{"compound": "RhAu₂ZnO₄", "space_group": "P2/m", "method": "PBEsol, at 300 K with vibrations", "vibrationally corrected PBEsol equilibrium volume at 300 K [Å³ per atom]": 12.41}
{"compound": "Li3CuO2", "space_group": "Ibam", "method": "PBEsol, at 300 K with vibrations", "vibrationally corrected PBEsol equilibrium volume at 300 K [Å³ per atom]": 9.37}
{"compound": "Mo₂VC₂", "space_group": "Cmc2₁", "method": "PBEsol, at 300 K with vibrations", "vibrationally corrected PBEsol equilibrium volume at 300 K [Å³ per atom]": 11.02}
{"compound": "PaGe₃", "space_group": "Pm3̄m", "method": "PBEsol, at 300 K with vibrations", "vibrationally corrected PBEsol equilibrium volume at 300 K [Å³ per atom]": 18.91}
{"compound": "ScLuO₃", "space_group": "Pnma", "method": "PBEsol, at 300 K with vibrations", "vibrationally corrected PBEsol equilibrium volume at 300 K [Å³ per atom]": 11.86}
{"compound": "AcTaO4", "space_group": "C2/c", "method": "PBEsol, at 300 K with vibrations", "vibrationally corrected PBEsol equilibrium volume at 300 K [Å³ per atom]": 14.65}
{"compound": "GaIr₂Pa", "space_group": "P6₃/mmc", "method": "PBEsol, at 300 K with vibrations", "vibrationally corrected PBEsol equilibrium volume at 300 K [Å³ per atom]": 17.93}
{"compound": "GaNaCs₂F₆", "space_group": "Fm3̄m", "method": "PBEsol, at 300 K with vibrations", "vibrationally corrected PBEsol equilibrium volume at 300 K [Å³ per atom]": 16.79}
{"compound": "YBS₃", "space_group": "Pna2₁", "method": "PBEsol, at 300 K with vibrations", "vibrationally corrected PBEsol equilibrium volume at 300 K [Å³ per atom]": 18.61}
{"compound": "NaLiS", "space_group": "P4/nmm", "method": "PBEsol, at 300 K with vibrations", "vibrationally corrected PBEsol equilibrium volume at 300 K [Å³ per atom]": 17.77}
{"compound": "SnPd₂Th₂", "space_group": "P4/mbm", "method": "PBEsol, at 300 K with vibrations", "vibrationally corrected PBEsol equilibrium volume at 300 K [Å³ per atom]": 23.42}
{"compound": "SnBaS₂", "space_group": "P2₁/c", "experiment": "volume = 28.57 Å³/atom (diffraction)", "method": "PBEsol, at 300 K with vibrations", "vibrationally corrected PBEsol equilibrium volume at 300 K [Å³ per atom]": 29.64}
{"compound": "Zn₅Ca₃Ge", "space_group": "Imm2", "method": "PBEsol, at 300 K with vibrations", "vibrationally corrected PBEsol equilibrium volume at 300 K [Å³ per atom]": 20.41}
{"compound": "WO₂", "space_group": "P2₁", "experiment": "WO2 (P21/c): volume = 11.09 Å³/atom (diffraction)", "method": "PBEsol, at 300 K with vibrations", "vibrationally corrected PBEsol equilibrium volume at 300 K [Å³ per atom]": 10.85}
{"compound": "BePt₃Sc₃Si₂", "space_group": "P6̄2m", "method": "PBEsol, at 300 K with vibrations", "vibrationally corrected PBEsol equilibrium volume at 300 K [Å³ per atom]": 15.48}
{"compound": "MoU₂B₆", "space_group": "Pbam", "method": "PBEsol, at 300 K with vibrations", "vibrationally corrected PBEsol equilibrium volume at 300 K [Å³ per atom]": 10.61}